Computed values

LAK gives cristobalite-type BPO4 (space group I-4) a calculated band gap of 8.22 eV.

HISS predicts that HgCl (space group I4/mmm) (on the r2SCAN+rVV10 structure) has a calculated band gap of 3.74 eV. When it is measured, the band gap is 3.5 eV.

r2SCAN0 predicts that GdCd4O(BO3)3 (space group Cm) (at the r2SCAN geometry) has a calculated band gap of 4.80 eV.

G₀W₀@r2SCAN gives chalcopyrite CuFeS2 (at the r2SCAN geometry) a calculated band gap of 0.78 eV. In experiments on CuFeS2 (I-42d), the band gap is 0.53 eV (chalcopyrite, 298 K).

r2SCAN+D3 gives L21 Ru2HfSn a calculated band gap of 0.00 eV.

LC-ωPBE gives Aurivillius-phase SrBi2Nb2O9 (space group Cmc2_1) (at the r2SCAN geometry) a calculated band gap of 8.73 eV. Experimentally, SrBi2Nb2O9 (Cmc21) has a band gap of 3.43 eV (orthorhombic).

GGA-PBE predicts that scheelite-type HfGeO4 has a calculated band gap of 4.08 eV.

r2SCANh predicts that demicheleite-(I) (BiSI) (geometry from r2SCAN plus rVV10 nonlocal correlation) has a calculated band gap of 2.58 eV. When it is measured, the band gap is 1.63 eV (band-edge photoluminescence peak at room temperature).

G₀W₀@r2SCAN predicts that rocksalt CaSe (geometry from r2SCAN plus rVV10 nonlocal correlation) has a calculated band gap of 4.00 eV. Measurements on it find a band gap of 3.85 eV.

r2SCAN0 predicts that stannite Cu2ZnGeSe4 (space group I-42m) has a calculated band gap of 1.81 eV. Experimentally, Cu2ZnGeSe4 (phase not stated) has a band gap of 1.63 eV (direct).

G₀W₀@r2SCAN, plus r2SCAN's shift by spin-orbit coupling gives InI (space group Cmcm) (geometry from r2SCAN plus rVV10 nonlocal correlation) a calculated band gap of 1.87 eV.

B3LYP predicts that half-Heusler ZrNiSn (space group F-43m) (at the r2SCAN geometry) has a calculated band gap of 1.07 eV. As measured, ZrNiSn (F-43m) has a band gap of 0.5 eV (half-Heusler, single crystal, angle-resolved photoemission spectroscopy).

r2SCANh predicts that CsLu7Se11 (space group Cmce) has a calculated band gap of 2.46 eV.

LC-ωPBE predicts that Pb4(BO3)2(SO4) (space group P21/c) (on the r2SCAN structure) has a calculated band gap of 9.10 eV. In the lab, it shows a band gap of 4.03 eV (monoclinic).

revPBE gives SrB6 (space group Pm-3m) a calculated band gap of 0.00 eV. Measurements on it find a band gap of 1.0 eV (cubic hexaboride (CaB6 type), 20 K, ARPES).

r2SCAN0 gives sulvanite Cu3NbSe4 (space group P-43m) (at the r2SCAN geometry) a calculated band gap of 3.03 eV. Experiment gives it a band gap of 2.13 eV (optical).

OFR2 gives B20 RuGe (space group P2_13) a calculated band gap of 0.15 eV. In the lab, RuGe (P213) shows a band gap of 0.15 eV (B20 cubic, ceramic, electrical resistivity).

r2SCAN0 predicts that inverse spinel NiFe2O4 (space group Imma) has a calculated band gap of 4.05 eV.

r2SCAN0 predicts that Li2ZnGe (space group F-43m) (at the r2SCAN geometry) has a calculated band gap of 1.12 eV.

HSE06 hybrid DFT predicts that SmScO3 (space group Pnma) (remark: 4f levels left out) has a calculated band gap of 6.26 eV. Measurements on SmScO3 (Pnma) find a band gap of 5.55 eV (film, ellipsometry).

GGA-PBE predicts that β-KBH4 has a calculated band gap of 6.11 eV.

LAK predicts that rocksalt EuSe (geometry from r2SCAN plus rVV10 nonlocal correlation) has a calculated band gap of 0.00 eV. Measurements on it find a band gap of 1.8 eV (298 K).

RPBE predicts that bytízite (Cu3SbSe3) has a calculated band gap of 0.60 eV. When Cu3SbSe3 (Pnma) is measured, the band gap is 0.95 eV (powder, 295 K, optical absorption edge).

r2SCAN0 predicts that Cu3PS4 (space group Pmn21) has a calculated band gap of 3.41 eV.

r2SCAN+rVV10, corrected for spin-orbit coupling gives β-Ag8SnSe6 (remark: it relaxed far from the starting structure) a calculated band gap of 0.32 eV. Experimentally, it has an optical gap of 0.83 eV (β', 295 K, absorption edge).

optB88-vdW predicts that RbCuZrSe3 (space group Cmcm) has a calculated band gap of 0.30 eV. As measured, it has a band gap of 0.95 eV (diffuse reflectance).

GGA-PBE gives perovskite CsCaCl3 a calculated band gap of 5.34 eV.

r2SCANh predicts that chalcopyrite CuGaTe2 (geometry from r2SCAN plus rVV10 nonlocal correlation) has a calculated band gap of 1.36 eV. Experiment gives CuGaTe2 (I-42d) a band gap of 1.2 eV.

r2SCAN meta-GGA gives α-Fe2O3 a calculated band gap of 1.52 eV. Measurements on it find a band gap of 2.03 eV (hematite (alpha), powder, UV-vis diffuse reflectance).

r2SCAN0 predicts that Cs2Cd3Te4 (space group Ibam) (geometry from r2SCAN plus rVV10 nonlocal correlation) has a calculated band gap of 3.44 eV. As measured, it has a band gap of 2.45 eV (single crystal, direct, undoped).

HSE06, corrected for spin-orbit coupling predicts that wolframite InTaO4 (space group P2/c) has a calculated band gap of 5.33 eV.

HSE06 hybrid DFT gives beta-Ag2Te (space group P2_1/c) a calculated band gap of 0.00 eV. Measurements on Ag2Te (P21/c) find a band gap of 0.06 eV (bulk).